DFT results

According to LC-ωPBE, zinc-blende InAs (space group F-43m) (on the r2SCAN+rVV10 structure) has a computed direct band gap of 4.49 eV. Experimentally, it has a band gap of 0.35 eV (298 K).

According to PBE0, NaS2Yb (space group No. 166) has a mean atomic volume of 22.0 Å³ per atom. Measurements on it find a volume of 21.68 Å³/atom (293 K, diffraction).

According to revPBE+D3, schreibersite (triiron phosphide) has a mean atomic volume of 10.7 Å³ per atom.

At the r2SCAN meta-GGA level, Cu3Mg(OH)6Cl2 (space group P-3m1) shows a mean atomic volume of 10.7 Å³ per atom. When Cu3Mg(OH)6Cl2 (P-3m1) is measured, the volume is 10.88 Å³/atom (293 K, diffraction).

At the HSE06, corrected for spin-orbit coupling level, Mn2Ta (space group No. 194) shows a formation energy per atom of 0.16 eV per atom. In experiments on it, the formation enthalpy is -43.51 kJ/mol (C14 Laves, MgZn2-type, high-temperature direct synthesis calorimetry).

According to revPBE+D3, NaCl-type strontium monoselenide (remark: of the electrons alone, at long wavelengths) has a refractive index n of 2.28 and a refractive index anisotropy (Δn) of 0.000. In experiments on it, the refractive index is 2.22 (at 589 nm).

According to optB88-vdW, rock-salt rubidium iodide has a longitudinal sound speed cl of 2.37 km s⁻¹, a transverse sound velocity of 1.26 km s⁻¹ and a Debye temperature (ΘD) of 105 K. Measurements on it find a longitudinal speed of sound of 2.25 km/s (at 298 K), a transverse speed of sound of 1.198 km/s (298 K) and a Debye temperature of 103 K.

According to revTPSS, B2 MgY (space group No. 221) has a c33 of 56.2 GPa, a c44 of 42.0 GPa and a c66 of 42.0 GPa. Experimentally, it has a C44 of 39 GPa.

At the HSE06 hybrid DFT level, rock-salt calcium monoselenide shows a lattice constant a of 5.946 angstrom. When it is measured, a = 5.91 Å (host lattice for dilute Eu2+ doping).

At the r2SCAN0 level, rubidium tetrachlorocuprate(II) (Rb2CuCl4) (space group No. 64) shows a computed direct band gap of 4.48 eV.

At the GGA-PBE level, Ba2InTe5Y (space group No. 36) shows a formation energy per atom of -1.32 eV per atom.

According to r2SCAN+D3, half-Heusler HoNiSb has a mean atomic volume of 20.4 Å³ per atom. Experimentally, it has a volume of 20.46 Å³/atom (diffraction).